First-principles data

Compound & Space group & Case & Theory & Volume [Å³ per atom] & measured \\
\hline
Al3GaGeSb2Te & Cm, monoclinic & - & MACE-MPA-0 (machine-learned potential) & 29 & - \\
ordered PtS0.5Se0.5 & P-4m2, tetragonal & - & PET-OMAD-S (machine-learned potential) & 20 & - \\
strontium indium fluoride SrInF6 & Fm-3m, cubic & - & PET-MAD-S 1.6 (machine-learned potential) & 22 & - \\
Na2PbGeTe4 & I-42m, tetragonal & - & r²SCAN+rVV10 & 30 & - \\
Ni2Cu2Al intermetallic & I4/mmm, tetragonal & - & EAM (force field) & 13 & - \\
antiperovskite Ti3AlC & - & - & DFT-LDA & 14 & - \\
Cu2CdGeSeTe3 & Cm, monoclinic & (001) plane strained biaxially by -0.75% & SG4 & 26 & - \\
Ba4Pb2BiAsSb2 & Pm, monoclinic & - & DFT (PBEsol) & 39 & - \\
matlockite-type PbFBr & - & - & r2SCAN meta-GGA & 23 & volume 22.10 Å³/atom (diffraction) \\
Ag2CdGeSe3Te & Cm, monoclinic & (010) plane strained biaxially by -0.8% & r2SCAN meta-GGA & 28 & - \\
cesium silver lead fluoride Cs2AgPbF6 & Fm-3m, cubic & - & SevenNet-l3i5 (machine-learned potential) & 21 & - \\
AlPdNiIn intermetallic & F-43m, cubic & - & SOGGA11 & 16 & - \\